* trigonal GaIn₃SSe₃ in P3m1, under biaxial strain of +1.2% in the (0001) plane: vdW-DF-cx volume 27.9 Å³/atom
* cubic zirconium oxide: GGA-PBEsol volume 10.8 Å³/atom [lab value: volume 11.34 Å³/atom (diffraction)]
* monoclinic CdHgTe₃Zn in Cm, Cm configuration, 57% heteroatomic pairs: GGA-PBE volume 33.8 Å³/atom
* CdZn2S2Te in P3m1, -1% biaxial strain in the (11-20) plane: PET-OMat-S (machine-learned potential) volume 24.8 Å³/atom
* In3Al2BP6 in Cm: SevenNet-0 (machine-learned potential) volume 21.5 Å³/atom
* SnSi2GeO8 in P-1: r²SCAN volume 9.2 Å³/atom
* orthorhombic aluminium antimonide (AlSb) in Cmcm, -1.5% uniaxial deformation along [010]: revPBE volume 24.5 Å³/atom [lab value: unstrained AlSb (F-43m): volume 28.86 Å³/atom (diffraction)]
* WS3 in Pm-3m: GGA-PBEsol volume 25.0 Å³/atom
* Nd2NiO4 in I4/mmm: rigid-ion Morse (force field) (remark: not the ground state) volume 13.5 Å³/atom [lab value: volume 12.96 Å³/atom (diffraction)]
* cubic Mn₂O₇Ta₂ in Fd3̄m: GGA-PBE (remark: not the ground state) volume 12.6 Å³/atom
* monoclinic InSe in C2/m: PET-OMat-S+D3(BJ) (machine-learned potential) volume 25.3 Å³/atom
* NbMoN2 in P-6m2, -2% biaxial strain in the (0001) plane: PW91 volume 10.3 Å³/atom
* HfTaN2 in P-6m2: GGA-PBEsol volume 10.9 Å³/atom
* rhombohedral BiIn₂Sb in R3m: PBE+D3(BJ) volume 37.0 Å³/atom
* tetragonal In₃N₂Sb in I4̄m2: WC volume 21.2 Å³/atom
* LaCo2Ge2 in I4/mmm, at 8 GPa: LDA volume 15.2 Å³/atom
* trigonal BiF₆LiMn in P321: PBE+U volume 14.4 Å³/atom
* tetragonal BrCs₂Na₂P in P4mm: GGA-PBE volume 36.7 Å³/atom
* hexagonal BeLiSb in P6₃mc: GGA-PBEsol volume 16.6 Å³/atom [lab value: volume 16.78 Å³/atom (diffraction)]
* Nb2AsP in Pc, +0.5% uniaxial strain along [010]: GGA-PBE volume 16.9 Å³/atom
* rhombohedral GaInO₃ in R3̄: PET-OMAD-S (machine-learned potential) volume 11.2 Å³/atom [lab value: GaInO3 (P63/mmc): volume 11.42 Å³/atom (diffraction)]
* tetragonal lanthanum aluminum oxide (LaAlO₃) in I4/mcm: LDA volume 10.5 Å³/atom [lab value: LaAlO3 (Pm-3m): volume 11.08 Å³/atom (diffraction)]
* GeSnO3 in Pm-3m: MACE-MPA-0 (machine-learned potential) volume 13.2 Å³/atom
* AlC₂Mo₃ MAX phase: PET-OMAD-S (machine-learned potential) volume 12.1 Å³/atom